DFT results

Ge2CO2 [I-4m2, No. 119], (001)-plane biaxial strain: +0.5% by PBE+D3(BJ) => lattice constant a 3.146 Å, lattice constant c 12.31 Å, density 5.158 g/cm³, mean distance to the nearest neighbour 1.849 Å, shortest distance from Ge to its first shell of neighbours 1.826 Å, longest distance from Ge to its first shell of neighbours 1.944 Å
TiAgCu2 [Fm-3m, No. 225] by PBE => volume 14.5 Å³/atom
LiMnMo2O8 [C2/c, No. 15] by PBE+U => net moment 0.33 μB/atom
PrBi2O4I [P4/mmm, No. 123], uniaxial strain ε = -0.5% along [100] by PBEsol => lattice constant c 9.458 Å, density 8.416 g/cm³, mean distance to the nearest neighbour 2.441 Å, shortest distance from Bi to its first shell of neighbours 2.251 Å, longest distance from Bi to its first shell of neighbours 2.259 Å, mean transverse strain 0.186 %; vs experimental value: unstrained PrBi2O4I (P4/mmm): a = 3.969, c = 9.619 Å (diffraction)
GaAl2PAs2 [P3m1, No. 156], biaxially strained by +2% in the (0001) plane, cell otherwise fixed by PBEsol (remark: doubtful) => mean electronic relative permittivity 10.72, long-wavelength refractive index (mean over directions) 3.274
Ge2SbInS5 [P3m1] by LDA (remark: doubtful: it includes the strain energy of another functional's geometry) => energy of formation -0.42 eV/atom
WO3 [P4/nmm] by PBE => transverse speed of sound in a polycrystal 3.593 km/s, elastic Debye temperature 488.7 K; vs experimental value: WO3 (phase not stated): Debye temperature = 380 K (1 to 55 K, calorimetric, heat capacity)
Ta3VO10 [Amm2, No. 38] by PBEsol (remark: doubtful) => mean electron mass 1.36 m_e
PbF4 [I4/mmm, No. 139], at p = 4 GPa by r2SCAN+D3(BJ) => volume 13.1 Å³/atom; vs experimental value: PbF4 (I4/mmm) at ambient pressure: volume = 14.48 Å³/atom (diffraction)
Ba2SnTiO6 [P4/mmm, No. 123], (001)-plane biaxial strain: -1% by PBE => mean electron mass 0.29 m_e
Al2AsSb [P-4m2, No. 115] by PBE => density of states within about 0.2 eV of the Fermi level 0.378 states/eV per atom
Bi2Se2Te [I-4m2, No. 119] by RPBE => energy of formation -0.11 eV/atom; vs experimental value: Bi2Se2Te (R-3m): formation enthalpy = -128 kJ/mol
CoSe [P6_3/mmc, No. 194], uniaxial strain ε = +0.5% along [0001] by PBEsol => mean transverse strain -0.157 %
CrGeTe2 [Pnnm, No. 58], (001)-plane biaxial strain: -0.8% by PBE => longest distance from Ge to its first shell of neighbours 2.978 Å, strain normal to the (001) plane 0.801 %
Ge7C [P3m1] by PBEsol => energy of formation 0.35 eV/atom
Hf5ZrN6 [P-62m, No. 189] by PBE => volume 11.8 Å³/atom
ScBiO2Te [I4mm, No. 107] by MACE-MPA-0+D3(BJ) (machine-learned potential) => volume 17.9 Å³/atom
CsCl-type TiFe by AM05 => volume 12.4 Å³/atom; vs experimental value: volume = 13.18 Å³/atom (diffraction)
InN [F-43m], -2% uniaxial strain along [111] by PET-OMat-S (machine-learned potential) => lowest optical phonon at the zone centre (negative if imaginary) 440.2 cm⁻¹
Li3V3S5Se [Cm, No. 8], (001)-plane biaxial strain: -1.5% by PBEsol => density of states within about 0.4 eV of the Fermi level 0.444 states/eV per atom, energy relative to the unstrained cell 3.542 meV/atom, mean in-plane stress, positive in tension -2.502 GPa
LiTaO3 [P4/mbm, No. 127] by r2SCAN => calculated band gap 2.91 eV; vs experimental value: LiTaO3 (near-stoichiometric ferroelectric LiTaO3, R3c): optical gap = 4.7 eV (UV-visible-NIR absorption)
rutile HfO2 by r2SCAN (remark: doubtful: it includes the strain energy of another functional's geometry) => energy relative to the fluorite structure -51.99 meV/atom
WHfTe4, sheet, +1.5% biaxial strain in its plane by PBE => work function 5.11 eV
Mo2S3Se, free-standing 2D crystal, uniaxial ε = +1.5% along the shortest lattice translation by SCAN (remark: doubtful) => electron affinity 4.24 eV
Ga2AlP3 [P3m1] by GFN1-xTB (tight binding) => shear modulus (Hill average) 37.64 GPa, Young's modulus (Hill average) 95.59 GPa, elastic constant C11 126.4 GPa, elastic constant C12 44.64 GPa, elastic constant C13 37.27 GPa, elastic constant C33 131.8 GPa
CaSrO4 [I422, No. 97], uniaxial strain ε = -1.5% along [001] by vdW-DF2 => calculated smallest direct gap 2.707 eV
MgZn2O3 [Cc, No. 9], uniaxial strain ε = -3% along [001] by MACE-MPA-0 (machine-learned potential) => volume 12.2 Å³/atom
orthorhombic CrB by LDA => lowest optical phonon at the zone centre (negative if imaginary) 289.4 cm⁻¹
MoPtSi [F-43m, No. 216] by r2SCAN => density of states within about 0.2 eV of the Fermi level 1.308 states/eV per atom, mean Fermi velocity 2.372 10⁵ m/s
Zn2Sc2O5 [P63/mmc] by SevenNet-0 (machine-learned potential) => shear modulus (Hill average) 48.45 GPa, Young's modulus (Hill average) 130.6 GPa, elastic constant C11 228.8 GPa, elastic constant C12 143.0 GPa, elastic constant C13 80.62 GPa, elastic constant C33 226.5 GPa
HfSn3O8 [Pmmm, No. 47], at p = 1.5 GPa by PBE (remark: doubtful) => hole mass (harmonic mean over directions) 1.780 m_e
2H-WSSe by PBE+D3(BJ) => hole mass (harmonic mean over directions) 0.712 m_e